Computed values

formula; symmetry; system; functional; remark; result; measured
CuCdS2; P-4m2; -; PET-OMat-S (machine-learned potential); -; bulk modulus 65 GPa; -
wurtzite ZnO; -; uniaxial strain ∥ [1-100]: +1%; r2SCAN+D3(BJ)-ATM; -; average volume per atom 11.8 Å³/atom; unstrained ZnO (P63mc): volume 11.90 Å³/atom (293 K, diffraction)
GaYN2; No. 123; at 3 GPa; DFT-LDA; -; "G_VRH 116.8 GPa; Young's modulus (Voigt–Reuss–Hill average) 291.4 GPa; elastic constant C11 362.8 GPa; elastic constant C12 89.99 GPa; elastic constant C13 118.4 GPa; elastic constant C33 346.7 GPa"; -
MoW3Si8; No. 10; -; r²SCAN; -; formation energy from the elements -0.34 eV/atom; -
BiSrO2I; No. 63; (010) in-plane biaxial strain of +1%, no out-of-plane cell relaxation; GGA-PBE; -; "strain energy 1.777 meV/atom; half-trace of the in-plane stress tensor (compression negative) 1.156 GPa"; -
Al7GaAs8; No. 12; uniaxial strain ∥ [100]: -2.25%; PET-OMAD-S (machine-learned potential); -; "strain energy 3.650 meV/atom; uniaxial stress σ (positive in tension) -3.033 GPa"; -
Zn3MgTe4; No. 8; -; GGA-PBE; -; electron effective mass 0.10 m_0; -
Os2In2O7; No. 227; with the lattice vectors of Bi2Os2O7; HSE; -; largest on-site spin moment 1.690 Bohr magnetons; -
MoNbC2; No. 25; ε_biax = -0.5% in the (001) plane; DFT-LDA; -; average volume per atom 10.6 Å³/atom; -
Ga2SeS; No. 186; ε_biax = -1.5% in the (0001) plane; r2SCAN+D3(BJ); -; computed Eg 1.80 eV; -
Sr2CdTeO6; C2/m; on the lattice of Sr2MgTeO6; PBE0@PBE; -; computed Eg 4.61 eV; unstrained Sr2CdTeO6 (P21/c): band gap 3.8 eV (powder, diffuse reflectance)
V2ScYO6; No. 164; spin polarization neglected; GGA-PBE; -; computed Eg 0.00 eV; -
KSrH3; Pm-3m; -; GGA-PBEsol; -; formation energy from the elements 0.03 eV/atom; -
SiGe; No. 25; (001) in-plane biaxial strain of +3%, no out-of-plane cell relaxation; PET-MAD-S 1.6 (machine-learned potential); -; lowest zone-center optical phonon frequency (negative if imaginary) 74.48 1/cm; -
NaCl-type RbBr; -; -; AM05; -; computed direct band gap 4.305 eV; band gap 7.4 eV (rocksalt)
Ti4ZrN5; No. 87; ε_biax = -1% in the (001) plane; MACE-MPA-0 (machine-learned potential); -; average volume per atom 10.0 Å³/atom; -
PbPS3; -; sheet, +4% biaxial strain in its plane; LAK; -; EA 4.37 eV; -
TaFePb2O6; No. 123; (001) in-plane biaxial strain of +2.4%, no out-of-plane cell relaxation; HSE; not the ground state; magnetic moment 0.50 μB per atom; -
PbSnSSe; No. 156; -; DFT-LDA; -; formation energy from the elements -0.42 eV/atom; -
CrTiCa2O6; No. 123; -; GGA-PBEsol; -; "density 4.223 g cm⁻³; nearest-neighbor distance averaged over all atoms 2.036 angstrom; lattice constant a 3.782 angstrom; c-axis length 7.588 angstrom; mean Cr-site bond distance (CN = 6) 1.882 angstrom"; -
TiSnPb2O6; No. 123; -; GGA-PBE; -; average volume per atom 13.4 Å³/atom; -
vacancy-ordered double perovskite WCs2Cl6; No. 225; -; DFT-LDA; -; average volume per atom 25.9 Å³/atom; volume 29.87 Å³/atom (293 K, diffraction)
Al2InN3; Immm; -; PET-MAD-S 1.6 (machine-learned potential); -; bulk modulus 240 GPa; -
YNaGe2O6; No. 123; -; SevenNet-l3i5 (machine-learned potential); -; average volume per atom 10.8 Å³/atom; -